Task: estimate the MS1 result for the Pt-Ni-Ga compound PtNi2Ga in #119 (at 10 GPa).
Answer: D(E) averaged from about 0.2 eV below to about 0.2 eV above EF 1.248 states/eV per atom and average electron speed at the Fermi level 2.265 10⁵ m/s

Task: estimate the r²SCAN result for the Mo-Co-Rh compound Mo4CoRh in #216.
Answer: D(E) averaged from about 0.2 eV below to about 0.2 eV above EF 0.690 states/eV per atom, spin polarisation near the Fermi level 3.88 %, Voigt–Reuss–Hill shear modulus 85.53 GPa, Hill-averaged Young's modulus 226.6 GPa, elastic stiffness c11 311.0 GPa and elastic stiffness c12 167.9 GPa

Task: estimate the r2SCAN-L result for gadolinium cuprate (Gd2CuO4) in #139 (at 8 GPa).
Answer: D(E) averaged from about 0.2 eV below to about 0.2 eV above EF 0.101 states/eV per atom, spin polarisation near the Fermi level 7.45 % and highest spin moment of any atom 6.724 Bohr magnetons

Task: estimate the rMS-RPBEl result for Mg2Ti4CN in #164 (-3% uniaxial strain along [0001], other dimensions held).
Answer: D(E) averaged from about 0.2 eV below to about 0.2 eV above EF 0.622 states/eV per atom, E(ε) − E(0) 9.088 meV atom⁻¹ and applied uniaxial stress (σ > 0 for tension) -6.460 GPa

Q: What does GGA-PBEsol give for HfZr2PtAu2Al3 in #38?
A: The D(E) averaged from about 0.2 eV below to about 0.2 eV above EF is 0.374 states/eV per atom.

Q: What does r2SCAN-L give for L12 FePd3 in Pm-3m?
A: The D(E) averaged from about 0.2 eV below to about 0.2 eV above EF is 0.782 states/eV per atom, the spin polarisation near the Fermi level is -55.31 % and the highest spin moment of any atom is 3.330 Bohr magnetons.
Experiment gives FePd3 (Pm-3m) an ordered moment of 2.73 μB (ordered AuCu3 type, for Fe).

Task: estimate the optB88-vdW result for UCuAs2 in P4/nmm.
Answer: D(E) averaged from about 0.2 eV below to about 0.2 eV above EF 1.498 states/eV per atom, spin polarisation near the Fermi level 79.10 % and highest spin moment of any atom 2.001 Bohr magnetons

Q: What does r2SCAN-L give for gamma-iron disilicide (+4.5% shear strain between [110] and [001])?
A: The D(E) averaged from about 0.2 eV below to about 0.2 eV above EF is 0.861 states/eV per atom, the average electron speed at the Fermi level is 4.001 10⁵ m/s, the E(ε) − E(0) is 3.046 meV atom⁻¹ and the shearing stress is 1.696 GPa.

Q: What does LDA give for the La-Zn-Ga compound LaZnGa in #46?
A: The D(E) averaged from about 0.2 eV below to about 0.2 eV above EF is 0.516 states/eV per atom.

Q: What does GGA-PBEsol give for the Hf-Pd-Cu compound HfPdCu in #107?
A: The D(E) averaged from about 0.2 eV below to about 0.2 eV above EF is 0.398 states/eV per atom, the average electron speed at the Fermi level is 4.940 10⁵ m/s, the Voigt–Reuss–Hill shear modulus is 61.86 GPa, the Hill-averaged Young's modulus is 165.3 GPa, the elastic stiffness c11 is 203.0 GPa and the elastic stiffness c12 is 159.5 GPa.

Task: estimate the r2SCAN+SOC result for AlB2-type chromium diboride in #191.
Answer: D(E) averaged from about 0.2 eV below to about 0.2 eV above EF 0.400 states/eV per atom, highest spin moment of any atom 2.163 Bohr magnetons and maximum on-site orbital magnetic moment (absolute value) 0.010 Bohr magnetons
Experimentally, it has an ordered moment of 0.5 μB (hexagonal C32 (AlB2-type), single crystal, for Cr, neutron scattering).

Task: estimate the LDA result for Sn2Pb7Si in Cm (at 2 GPa).
Answer: D(E) averaged from about 0.2 eV below to about 0.2 eV above EF 0.189 states/eV per atom